First-principles data

We ran HSE06 hybrid DFT on BaSn₂IF₅ (Pmma, orthorhombic) and found that its calculated minimum vertical gap between the valence and conduction bands is 3.32 eV.
When CuBe2O2F (Cmc21) is calculated with r2SCAN meta-GGA, the calculated minimum vertical gap between the valence and conduction bands is 1.29 eV.
When HfNH (R-3m, rhombohedral) is calculated with HSE06 hybrid DFT, the calculated minimum vertical gap between the valence and conduction bands is 3.02 eV.
When CsLaS2 (R-3m) is calculated with HSE06 hybrid DFT, the calculated minimum vertical gap between the valence and conduction bands is 3.53 eV.
When CrUO5(SO4) (P-1) is calculated with HSE06 hybrid DFT, the calculated minimum vertical gap between the valence and conduction bands is 3.36 eV.
We ran r2SCAN meta-GGA on Ra₂BaTiO₅ (P4/mmm, tetragonal) and found that its calculated minimum vertical gap between the valence and conduction bands is 2.03 eV.
We ran HSE06 hybrid DFT on 2H-copper scandium oxide (P6₃/mmc, hexagonal) and found that its calculated minimum vertical gap between the valence and conduction bands is 3.77 eV, its theoretical density is 4.56 g/cm³ and its energy relative to the most stable decomposition products is -14 meV/atom. In the lab, CuScO2 (3-layer polytype, R-3m) shows an optical gap of 3.88 eV (powder, UV-vis absorption spectra).
We ran HSE06 hybrid DFT on Rb₃MoO₄(OH) (C2, monoclinic) and found that its calculated minimum vertical gap between the valence and conduction bands is 4.76 eV.
When CsTl2I3 (Immm) is calculated with HSE06 hybrid DFT, the calculated minimum vertical gap between the valence and conduction bands is 2.83 eV.
We ran HSE06+D3 on Nb₂TeSe₂O₁₃ (C2, monoclinic) and found that its calculated minimum vertical gap between the valence and conduction bands is 4.57 eV, its theoretical density is 4.49 g/cm³ and its energy relative to the most stable decomposition products is 42 meV/atom.
When NiPdO₄ (P2₁/c, monoclinic) is calculated with HSE06 hybrid DFT, the calculated minimum vertical gap between the valence and conduction bands is 1.80 eV.
When Cs₂TeSe₃ (Pnma, orthorhombic) is calculated with HSE06 hybrid DFT, the calculated minimum vertical gap between the valence and conduction bands is 2.36 eV.
We ran HSE06 hybrid DFT on Cs₂ICl (Fm-3m, cubic) and found that its calculated minimum vertical gap between the valence and conduction bands is 5.72 eV.
We ran r2SCAN meta-GGA on thorium oxide telluride (ThOTe) (P4/nmm, tetragonal) and found that its calculated minimum vertical gap between the valence and conduction bands is 1.10 eV. In the lab, it shows an optical gap of 1.45 eV (at an unstated temperature, by optical absorption, on a single crystal).
When LaLuSe₂S (P2₁/m, monoclinic) is calculated with HSE06 hybrid DFT, the calculated minimum vertical gap between the valence and conduction bands is 2.51 eV.
When MgTeO₄ (Pnc2, orthorhombic) is calculated with HSE06 hybrid DFT, the calculated minimum vertical gap between the valence and conduction bands is 3.38 eV.
When YCuSe₂ (P2₁/c, monoclinic) is calculated with HSE06 hybrid DFT, the calculated minimum vertical gap between the valence and conduction bands is 1.78 eV.
We ran HSE06 hybrid DFT on AgAuI₂ (Ibam, orthorhombic) and found that its calculated minimum vertical gap between the valence and conduction bands is 2.48 eV.
We ran HSE06 hybrid DFT on cotunnite-type barium dihydride and found that its calculated minimum vertical gap between the valence and conduction bands is 4.43 eV.
When magnesium orthotellurate (Mg₃TeO₆) (R3, rhombohedral) is calculated with HSE06 hybrid DFT, the calculated minimum vertical gap between the valence and conduction bands is 5.15 eV.
We ran r2SCAN meta-GGA on Rb₂CF₆ (I-42m, tetragonal) and found that its calculated minimum vertical gap between the valence and conduction bands is 5.64 eV.
We ran r2SCAN meta-GGA on ScAl₃O₆ (R-3, rhombohedral) and found that its calculated minimum vertical gap between the valence and conduction bands is 5.19 eV.
We ran HSE06 hybrid DFT on CsGaH₂ (Pnma, orthorhombic) and found that its calculated minimum vertical gap between the valence and conduction bands is 1.61 eV.
We ran HSE06 hybrid DFT on thorium nitride chloride (ThNCl) (P4/nmm, tetragonal) and found that its calculated minimum vertical gap between the valence and conduction bands is 4.08 eV, its theoretical density is 8.05 g/cm³ and its energy relative to the most stable decomposition products is -299 meV/atom.
When CaBe₂As₂ (P-3m1, trigonal) is calculated with HSE06 hybrid DFT, the calculated minimum vertical gap between the valence and conduction bands is 2.15 eV.
When BC₂N (Amm2, orthorhombic) is calculated with HSE06 hybrid DFT, the calculated minimum vertical gap between the valence and conduction bands is 1.82 eV.
When CsHgSbSe₃ (P2₁/c, monoclinic) is calculated with HSE06 hybrid DFT, the calculated minimum vertical gap between the valence and conduction bands is 2.35 eV. Experiment gives CsHgSbSe3 (Cmcm) a band gap of 1.6 eV (powder, diffuse reflectance).
When As4XeKrO6 (P1) is calculated with HSE06 hybrid DFT, the calculated minimum vertical gap between the valence and conduction bands is 5.67 eV.
We ran HSE06 hybrid DFT on Na2Al2Si3O10 (P-1) and found that its calculated minimum vertical gap between the valence and conduction bands is 6.79 eV.
We ran r2SCAN meta-GGA on aluminum orthotantalate (AlTaO₄) (I4₁md, tetragonal) and found that its calculated minimum vertical gap between the valence and conduction bands is 3.22 eV.
We ran HSE06 hybrid DFT on BeNH (P4/nmm) and found that its calculated minimum vertical gap between the valence and conduction bands is 4.63 eV.
We ran HSE06 hybrid DFT on SnSiO4 (Cmcm) and found that its calculated minimum vertical gap between the valence and conduction bands is 3.95 eV.